DFT results

compound & space group & system & functional & remark & result & experimental value \\
\hline
V3GeSi5 & I4mm & - & SevenNet-l3i5 (machine-learned potential) & - & C44 97.31 GPa; isotropic Poisson ratio (VRH) 0.345 & - \\
Pd5GaP & P4/mmm & - & r²SCAN+rVV10 & - & mean atomic volume 14.6 Å³/atom & - \\
C6H14P4O4Te2 & P-1 & under biaxial strain of +2.4% in the (001) plane, other dimensions fixed & r²SCAN+D3(BJ) & - & average electron effective mass 0.99 m₀ & - \\
LaSiBi2 & P4/mmm & - & r²SCAN+rVV10 & - & mean atomic volume 27.6 Å³/atom & - \\
PtSSe & P3m1 & -1% uniaxial strain along [11-20] & rev-vdW-DF2 & - & electronic DOS in a window of about ±0.4 eV centered on the Fermi energy 0.257 states/eV per atom; ΔE vs. the undeformed cell 0.733 meV per atom; uniaxial normal stress (compression negative) -1.277 GPa & - \\
Mg2SnSiN4 & I-42m & P = 1.5 GPa & PBEsol+D3 & - & hole effective mass (harmonic mean over directions) 1.324 m₀ & - \\
KTmO2 & R-3m & - & PBEsol & - & heat of formation -2.59 eV atom⁻¹ & - \\
NpBr4 & I41/amd & +1.5% biaxial strain parallel to (100) & r2SCAN & - & magnetic moment 0.60 μ_B/atom & - \\
Sc2TiAs3 & I4/mmm & - & SCAN+rVV10 & - & heat of formation -1.32 eV atom⁻¹ & - \\
Na2ZnSiS4 & I-4 & P = 2 GPa & TASK & doubtful & average electron effective mass 1.61 m₀ & - \\
tetragonal WO3 & P4/nmm & +6.75% shear, axes [100] and [001] & GLLB-SC & - & calculated direct gap Eg,dir 2.171 eV & unstrained WO3 (P21/c): smallest direct gap 3.5 eV (direct optical gap, photoelectrochemical) \\
C6H18F2N2Pd & C2/m & - & HSE12s & - & calculated direct gap Eg,dir 4.929 eV & - \\
Cu2C3S3 & P-1 & P = 12 GPa & PBEsol & - & electronic DOS in a window of about ±0.4 eV centered on the Fermi energy 0.284 states/eV per atom & - \\
Sc8ZrN6 & R-3 & P = 4.5 GPa & HSE06 & - & calculated E_gap 0.00 eV & - \\
C26H8F4N4S2 & P21/c & P = 1.5 GPa & HSE06+D3 & - & mean atomic volume 10.8 Å³/atom & C26H8F4N4S2 (P21/c) at ambient pressure: volume 12.05 Å³/atom (298 K, diffraction) \\
CsMnFeO6 & P-31m & - & r2SCAN & not the ground state; doubtful & magnetic moment 0.44 μ_B/atom & - \\